DFT results

B₄Ti₃Zn (P-6m2, #187)
functional: r2SCAN
ρ_calc: 4.91 g/cc
formation energy with respect to competing phases: 66 meV atom⁻¹
cohesive energy of the solid: 5.88 eV atom⁻¹
N(EF): 0.29 per eV per atom

Ge₅Ti₆ (Ibam, #72)
functional: r2SCAN
ρ_calc: 6.19 g/cc
formation energy with respect to competing phases: 15 meV atom⁻¹
cohesive energy of the solid: 5.02 eV atom⁻¹
N(EF): 0.85 per eV per atom

TaCo4Ga3 (I4/mmm)
functional: r2SCAN
ρ_calc: 10.56 g/cc
formation energy with respect to competing phases: 15 meV atom⁻¹
cohesive energy of the solid: 4.69 eV atom⁻¹
N(EF): 0.27 per eV per atom

ordered Ba₃Sb₀.₅P₁.₅ (P2₁/m, #11)
functional: r²SCAN+rVV10
ρ_calc: 4.34 g/cc
formation energy with respect to competing phases: 17 meV atom⁻¹
cohesive energy of the solid: 3.93 eV atom⁻¹

Fe₂ScSi₂ (Pbcm, #57)
functional: r2SCAN
ρ_calc: 5.37 g/cc
formation energy with respect to competing phases: -45 meV atom⁻¹
cohesive energy of the solid: 5.11 eV atom⁻¹

rock-salt zirconium nitride
functional: r2SCAN
ρ_calc: 7.25 g/cc
formation energy with respect to competing phases: 16 meV atom⁻¹
cohesive energy of the solid: 7.18 eV atom⁻¹
N(EF): 0.32 per eV per atom
measured: density = 7.32 g/cm³ (fcc), cohesive energy = 7.52 eV per atom (NaCl type)

ZrNbAl6 (P4/mmm)
functional: r2SCAN
ρ_calc: 4.33 g/cc
formation energy with respect to competing phases: 22 meV atom⁻¹
cohesive energy of the solid: 4.69 eV atom⁻¹
N(EF): 0.22 per eV per atom

O₇Si₂SrTi (Cmcm, #63)
functional: r2SCAN
ρ_calc: 3.68 g/cc
formation energy with respect to competing phases: 13 meV atom⁻¹
cohesive energy of the solid: 6.46 eV atom⁻¹

C₃ScTa₂ (Immm, #71)
functional: r2SCAN
ρ_calc: 10.77 g/cc
formation energy with respect to competing phases: -10 meV atom⁻¹
cohesive energy of the solid: 7.93 eV atom⁻¹
N(EF): 0.23 per eV per atom

Ba₂HfO₄ (I4/mmm, #139)
functional: r2SCAN
ρ_calc: 7.34 g/cc
formation energy with respect to competing phases: -10 meV atom⁻¹
cohesive energy of the solid: 6.54 eV atom⁻¹

Ni₄Sn₂Sr (I4/mcm, #140)
functional: r2SCAN
ρ_calc: 7.84 g/cc
formation energy with respect to competing phases: 17 meV atom⁻¹
cohesive energy of the solid: 4.13 eV atom⁻¹
N(EF): 0.66 per eV per atom

AlGeV₆ (Pm-3, #200)
functional: r²SCAN+rVV10
ρ_calc: 6.29 g/cc
formation energy with respect to competing phases: 51 meV atom⁻¹
cohesive energy of the solid: 4.96 eV atom⁻¹
N(EF): 1.09 per eV per atom

L21 AlAu₂Sc
functional: r2SCAN
ρ_calc: 11.01 g/cc
formation energy with respect to competing phases: 30 meV atom⁻¹
cohesive energy of the solid: 4.35 eV atom⁻¹
N(EF): 0.44 per eV per atom

AlFeSi (I4mm, #107)
functional: r2SCAN
ρ_calc: 5.08 g/cc
formation energy with respect to competing phases: 39 meV atom⁻¹
cohesive energy of the solid: 4.54 eV atom⁻¹
N(EF): 0.18 per eV per atom

SiSe (silicon monoselenide) (Pnma, #62)
functional: r²SCAN+rVV10
ρ_calc: 4.06 g/cc
formation energy with respect to competing phases: 404 meV atom⁻¹
cohesive energy of the solid: 3.73 eV atom⁻¹

BaF₄OTi (Pbcm, #57)
functional: r2SCAN
ρ_calc: 4.70 g/cc
formation energy with respect to competing phases: -25 meV atom⁻¹
cohesive energy of the solid: 5.76 eV atom⁻¹

AlN₃Y₄ (P6₃/mmc, #194)
functional: r2SCAN
ρ_calc: 5.05 g/cc
formation energy with respect to competing phases: 86 meV atom⁻¹
cohesive energy of the solid: 5.82 eV atom⁻¹
N(EF): 0.25 per eV per atom

orthorhombic iron disilicide
functional: r2SCAN
ρ_calc: 5.08 g/cc
formation energy with respect to competing phases: -100 meV atom⁻¹
cohesive energy of the solid: 4.95 eV atom⁻¹
measured: density = 4.75 g/cm³ (pycnometry)

CaC₂S₂O₆F₆ (calcium triflate) (R-3, #148)
functional: r²SCAN+rVV10
ρ_calc: 2.28 g/cc
formation energy with respect to competing phases: 152 meV atom⁻¹
cohesive energy of the solid: 4.59 eV atom⁻¹

C₄MnY₂ (Ibam, #72)
functional: r2SCAN
ρ_calc: 4.99 g/cc
formation energy with respect to competing phases: 24 meV atom⁻¹
cohesive energy of the solid: 6.35 eV atom⁻¹
N(EF): 0.30 per eV per atom

Al₂Bi₂Y₅ (Cmce, #64)
functional: r2SCAN
ρ_calc: 5.96 g/cc
formation energy with respect to competing phases: -30 meV atom⁻¹
cohesive energy of the solid: 4.35 eV atom⁻¹
N(EF): 0.31 per eV per atom

B1 strontium oxide
functional: r2SCAN
ρ_calc: 5.01 g/cc
formation energy with respect to competing phases: -830 meV atom⁻¹
cohesive energy of the solid: 5.29 eV atom⁻¹
measured: density = 5.04 g/cm³, cohesive energy = 5.18 eV per atom (with the zero-point motion left in, extrapolated to 0 K, from enthalpies of formation and atomisation)

As₂CuGe (I-42d, #122)
functional: r2SCAN
ρ_calc: 5.59 g/cc
formation energy with respect to competing phases: 33 meV atom⁻¹
cohesive energy of the solid: 3.40 eV atom⁻¹
N(EF): 0.52 per eV per atom

Fe₃Ga₃Rh₂ (R3m, #160)
functional: r2SCAN
ρ_calc: 9.24 g/cc
formation energy with respect to competing phases: 127 meV atom⁻¹
cohesive energy of the solid: 4.47 eV atom⁻¹
N(EF): 0.61 per eV per atom